| Compound | Space group | System | observed | Functional | Remark | Result |
|---|---|---|---|---|---|---|
| Rb5BrI4 | I4/mmm | - | - | mBEEF | doubtful: it includes the strain energy of another functional's geometry | formation energy -1.87 eV per atom |
| HgO | I4/m | - | - | hybrid DFT (HSE06) | - | calculated smallest direct gap 2.558 eV |
| ZnNa2O2 | I4/mmm | - | - | DFT-PBEsol | - | elastic constant C33 171.5 GPa; elastic constant C44 11.58 GPa; Poisson's ratio (Hill average) 0.297; longitudinal speed of sound in a polycrystal 4.879 km/s; transverse speed of sound in a polycrystal 2.620 km/s; elastic Debye temperature 358.8 K |
| Zr2Ti2C3 | R-3m | - | - | DFT (r2SCAN) | - | density 5.588 g/cm³; mean distance to the nearest neighbour 2.190 Å; lattice constant a 3.248 Å; lattice constant c 30.66 Å; mean distance from the Ti site to its 3 nearest neighbours 2.111 Å |
| Ca3Sc2Os | P4/mmm | - | - | DFT-PBEsol | - | lowest optical phonon at the zone centre (negative if imaginary) 44.20 cm⁻¹ |
| chalcopyrite ZnSiP2 | I-42d | ε_[110] = -3%, uniaxial | unstrained ZnSiP2 (I-42d): highest zone-centre phonon 494 cm⁻¹ (optical phonon spectroscopy) | DFT (r2SCAN) | without LO-TO splitting | highest zone-center phonon frequency 499 cm⁻¹ |
| Ga2S3 | I41md | - | Ga2S3 (α): optical gap 3.42 eV (77 K) | DD-r²SCANH | - | calculated band gap 4.49 eV |
| Al8CdCaO14 | C2 | - | - | PBE0 | - | volume 12.3 Å³ per atom |
| Sc2ZnAg | Fm-3m | - | - | hybrid DFT (HSE06) | - | volume 19.6 Å³ per atom |
| MnFe2Rh | I4/mmm | - | - | MACE-MPA-0 (machine-learned potential) | - | bulk modulus 137 GPa |
| NiAs-type BaO | P63/mmc | under biaxial strain of +2% in the (10-10) plane | unstrained BaO (NaCl type, Fm-3m): smallest direct gap 3.98 eV (single crystal, 2 K, direct gap at X point) | hybrid DFT (HSE06) | - | calculated smallest direct gap 3.807 eV |
| GaTa4C2As | P-6m2 | at the lattice parameters of Ta4SnC2As | - | DFT (r2SCAN) | - | mean distance to the nearest neighbour 2.362 Å; mean distance from the Ga site to its 12 nearest neighbours 3.088 Å |
| InGaSTe | P3m1 | - | - | PBEsol+D3(BJ) | - | volume 26.0 Å³ per atom |
| Al4Ga2P3Sb3 | P-4m2 | - | - | SOGGA | - | hole mass (harmonic mean over directions) 0.186 m_e |
| Al4In2AgLi5Se12 | I-4 | - | - | DFT-PBEsol | - | mean electron effective mass 0.23 electron masses |
| LiBeAs | P4/nmm | -3% biaxial strain in the (100) plane | unstrained LiBeAs (P4/nmm): volume 14.57 Å³/atom (diffraction) | DFT (LDA) | - | volume 12.9 Å³ per atom |
| Hf3S2SeTe3 | R3 | under biaxial strain of -3% in the (0001) plane | - | r²SCAN+D3(BJ) | - | density of states within about 0.2 eV of the Fermi level 0.224 states/eV per atom; energy relative to the unstrained cell 18.11 meV/atom; mean in-plane stress, positive in tension -3.760 GPa |
| Zn2Pt2LaEu | P-3m1 | - | - | hybrid DFT (HSE06) | - | density of states within about 0.2 eV of the Fermi level 0.562 states/eV per atom; spin polarisation near the Fermi level 3.89 %; largest spin moment on one atom 6.996 μB |
| Ru6WNbSi4 | I4/mmm | under an applied pressure of 6 GPa | - | PET-OMat-S (machine-learned potential) | - | lowest optical phonon at the zone centre (negative if imaginary) 71.76 cm⁻¹ |
| delta-Ni2Al3 | P-3m1 | - | - | TM | - | volume 13.4 Å³ per atom |
| Sn2ZrHf3 | P-4m2 | - | - | PET-OMAD-S (machine-learned potential) | - | elastic constant C11 102.0 GPa; elastic constant C12 102.1 GPa; elastic constant C13 84.84 GPa; elastic constant C33 203.4 GPa; elastic constant C44 24.31 GPa |
| NbZr2C2N | I4/mmm | - | - | MACE-MPA-0 (machine-learned potential) | - | bulk modulus 275 GPa |
| InNaS2 | P3m1 | - | - | SOGGA | doubtful: the cell is unstable against strain in DFT | elastic constant C11 86.65 GPa; elastic constant C12 36.55 GPa; elastic constant C13 26.80 GPa; elastic constant C33 95.76 GPa; elastic constant C44 -9.22 GPa |
| MgCs2SiTe4 | I-42m | - | - | DFT (r2SCAN) | - | lowest optical phonon at the zone centre (negative if imaginary) 38.87 cm⁻¹; mean electronic relative permittivity 5.013; long-wavelength refractive index (mean over directions) 2.239; birefringence (extraordinary less ordinary index) 0.166 |